Formula, Space group, Case, Method, Remark, Result, lab value
Fe6ZnGe6, P6/mmm, -, DFT-r2SCAN, -, magnetic moment 0.00 μB per atom, -
rutile-type zinc difluoride, -, -, DFT-r2SCAN, -, elastic constant (C11) 133 GPa; elastic constant (C12) 105 GPa; elastic constant (C13) 97.6 GPa; elastic constant (C33) 206 GPa; elastic constant (C44) 37.7 GPa; elastic constant (C66) 85.8 GPa, "C11 125.5 GPa, C12 91.8 GPa, C13 83 GPa, C33 192.2 GPa, C44 39.5 GPa, C66 80.7 GPa"
Tl2LaHoS4 (thallium lanthanum holmium sulfide), P2/m, -, r2SCAN+rVV10, 4f levels left out, calculated band gap 1.82 eV, -
Tl2Pm2US6 (thallium promethium uranium sulfide), C2/m, -, r2SCAN+rVV10, -, net moment without 4f moments 0.00 μB per formula unit, -
intermetallic LaScNi2, Amm2, -, DFT-r2SCAN, -, mean interband ε2 from 800 to 2500 nm 33, -
intermetallic Pd5AgAu12, C2/m, -, DFT-r2SCAN, -, nearest neighbours (Au–Au) 2.82 Å; nearest neighbours (Pd–Au) 2.85 Å; nearest neighbours (Ag–Au) 2.86 Å, -
intermetallic Sc2RuAg3, P4/mmm, 99Ru Mössbauer spectrum, DFT-r2SCAN, -, isomer shift against Ru metal (Ru) -0.04 mm/s; quadrupole coupling (Ru) 0.37 mm/s; field gradient Vzz (Ru) 4.82 ×10²¹ V/m²; field gradient's asymmetry (Ru) 0.00, -
Ba2Te3O10, C2/m, -, DFT-r2SCAN, -, volume 14.9 Å³ per atom, -
LiSrCuF6 (lithium strontium copper fluoride), P312, -, DFT-r2SCAN, -, field gradient Vzz (Li) 0.00 ×10²¹ V/m²; field gradient Vzz (Sr) -4.36 ×10²¹ V/m²; field gradient's asymmetry (Sr) 0.00; quadrupole coupling size (Sr) 32.2 MHz; highest NQR line (Sr) 5.36 MHz; field gradient Vzz (Cu) 0.27 ×10²¹ V/m², -
Sr2AuGa2, C2/m, -, DFT-r2SCAN, -, absorption of a small sphere in water (400 to 700 nm) 35 μm²/μm³; absorption of a small sphere in water (700 to 1350 nm) 6.8 μm²/μm³, -
dimolybdenum phosphide (Mo2P), P21/m, -, DFT-r2SCAN, -, interband ε2 (3 eV) 24; interband ε2 (5 eV) 12, -
C13H19ClINO, P-1, -, r2SCAN+rVV10, -, quadrupole coupling size (N) 1.00 MHz; highest NQR line (N) 0.909 MHz; field gradient Vzz (I) 5.96 ×10²¹ V/m²; field gradient's asymmetry (I) 0.62; quadrupole coupling size (I) 99.1 MHz; highest NQR line (I) 27.9 MHz, -
YbPd2As2 (ytterbium palladium arsenide), I4/mmm, -, DFT-r2SCAN, -, states at the Fermi level 0.48 per eV per atom, -
YSc2Ir, Cmcm, -, DFT-r2SCAN, -, states at the Fermi level 1.15 per eV per atom, -
Ca2PtAs2 (calcium platinum arsenide), C2/m, -, DFT-r2SCAN, -, reflectance (450 nm) 37 %; reflectance (550 nm) 39 %; reflectance (633 nm) 40 %; reflectance (650 nm) 40 %, -
barium disilicide (BaSi2), P4332, -, GW (G0W0@HSE06), -, calculated least direct gap 0.44 eV; quasiparticle weight at valence top 0.76; quasiparticle weight at conduction bottom 0.76; calculated band gap with spin-orbit coupling 0.42 eV; calculated least direct gap with spin-orbit coupling 0.42 eV, "BaSi2 (Pnma): smallest direct gap 1.39 eV (film, 500 nm, 295 K, direct absorption edge from photocurrent spectrum); BaSi2 (orthorhombic BaSi2 type, Pnma): band gap 1.3 eV (300 K, indirect)"